- Li9Al4 (P-1): LDA (remark: doubtful: it includes the strain energy of another functional's geometry) heat of formation -0.2 eV atom⁻¹
- Ti3S4 (P6_3/m), (0001) slab, 8.4 Å slab: GGA-PBEsol calculated energy gap 0.0 eV
- LaSi2NbO8 (I-4m2): GGA-PBE calculated smallest valence-to-conduction band gap at the same k-point 2.353 eV
- Al2YInN4 (P3m1), neutral In vacancy (V_In), 32 atoms per supercell: GGA-PBEsol (remark: doubtful: the moment doesn't fit the electron count, so bands are partly filled on this k-mesh) calculated largest Eg near the Fermi energy 0.458 eV, calculated E_gap (HOMO-LUMO) 0.000 eV
- BCT-ZnO, (100) slab, 8.4 Å slab: GGA-PBE calculated smallest valence-to-conduction band gap at the same k-point 1.109 eV; vs measured: bulk ZnO (wurtzite, P63mc): band gap 3.4 eV (300 K)
- PtPdMg2 (C2/m), (010) surface, 7.5 Å film: GGA-PBE surface formation energy 1.1 J m⁻²
- LaB6 (Pm-3m), (110) surface, 8.8 Å film: GGA-PBE DOS near EF (about ±0.2 eV) 0.304 states/eV per atom
- SnCSi6 (R3m), (11-20) surface, 3.7 Å film: PET-OMat-S (machine-learned potential) surface formation energy 0.8 J m⁻²
- Al3ScO6 (P-3m1), (10-10) slab, 5.4 Å slab: GGA-PBEsol IP 6.6 eV
- V2MoRu (Fm-3m), (110) surface, 8.5 Å film: PET-OMat-S (machine-learned potential) surface formation energy 2.7 J m⁻²
- MnP-type IrSi (Pnma), (100) surface, 11.1 Å film: GGA-PBE E_vac − EF 5.0 eV; vs measured: IrSi (Pnma): work function 5.08 eV (photoemission in UHV)
- AlSc2Ga3P3N3 (Cm): GGA-PBEsol mass per unit volume 4.011 g cm⁻³, average nearest-neighbor distance 2.059 Å, unit cell dimension a 6.474 Å, cell length b 10.68 Å, unit-cell parameter c 5.523 Å, lattice parameter β (conventional cell) 92.41 °
- B2 AlRu (Pm-3m): revTPSS DOS near EF (about ±0.4 eV) 0.749 states/eV per atom
- Rh3LaB2 (P6/mmm), neutral Rh vacancy (V_Rh), 36 atoms per supercell: r²SCAN mean outward relaxation of the nearest neighbours around the defect 0.045 Å, largest displacement of a host atom 0.104 Å
- brucite MgH2O2 (P-3m1), sheet, 1 layer: r2SCAN+D3(BJ) cleaving energy 0.6 J m⁻²
- ordered Ge0.75Si0.25 (R3m), (11-20) slab, film thickness: 9.9 Å, termination: H: GGA-PBEsol calculated energy gap 0.9 eV
- cubic BAs, (110) slab, 5.1 Å slab: GGA-PBEsol average nearest-neighbor distance 2.042 Å, slab thickness d between the centres of the outermost atoms 3.781 Å, minimum interatomic distance 2.029 Å
- PtNiCuAl2 (P3m1), (11-20) surface, 6.1 Å film: GGA-PBEsol DOS near EF (about ±0.2 eV) 0.454 states/eV per atom
- Ti (Fm-3m), (110) surface, 14.3 Å film: r²SCAN E_vac − EF 3.3 eV; vs measured: Ti (P63/mmc): work function 4.09 eV (mean of literature values)
- InSc3O6 (Pc): SCAN cell volume per atom 12 Å^3/atom
- PdNiSi2 (P4mm), (110) surface, 4.6 Å film: GGA-PBEsol surface formation energy 1.1 J m⁻²
- CuAgF4 (P2_1/c), (001) slab, 11.4 Å slab: GGA-PBE E_vac − EF 6.9 eV
- ordered InSe0.5S0.5 (P-6m2), neutral In vacancy (V_In) (next to 1 In and 3 S), 32 atoms per supercell: LDA (remark: doubtful) net spin magnetisation per cell 0.318 Bohr magnetons, largest local spin magnetic moment μ_spin 0.042 Bohr magnetons
- beta-Y2Si2O7 (C2/m), neutral Y interstitial, 33-atom cell, from the pure elements: AM05 (remark: doubtful: it includes the strain energy of another functional's geometry) formation enthalpy 3.7 eV
- PtHf2S2Se4 (P3m1), Pt-site Bi (Bi_Pt), site fraction 1/4: rev-vdW-DF2 unit cell dimension a 3.704 Å, unit-cell parameter c 17.78 Å, average of the 6 shortest interatomic distances from the doping site 2.765 Å, per-atom volume change ΔV/V0 3.113 %
- Pb2TiS6 (P-3m1), Pb-site Ga (Ga_Pb), site fraction 1/8: PET-OMat-S+D3(BJ) (machine-learned potential) substitutional energy -0.7 eV
- SnNbSeS3 (Pm): PBE+D3(BJ) cell volume per atom 22 Å^3/atom
- Ni3Pt, (111) surface slab, about 8 Å thick, with iron in place of the outermost platinum: GGA-PBE average nearest-neighbor distance 2.498 Å, thickness between the outermost atoms 6.176 Å, shortest interatomic distance between a substituted site and the remainder of the film 2.484 Å
- V2CrTa3C6 (P-6): LDA (VWN) DOS near EF (about ±0.4 eV) 0.537 states/eV per atom
- Au4SrBaO8 (I-4): MACE-MPA-0 (machine-learned potential) incompressibility 83 GPa
- ordered Ti0.5Zr0.5O2 (P2_1/c): LAK directionally averaged hole effective mass (harmonic mean) 2.475 m_0
- TiGeO4 (Imm2): GLLB-SC calculated energy gap 6.0 eV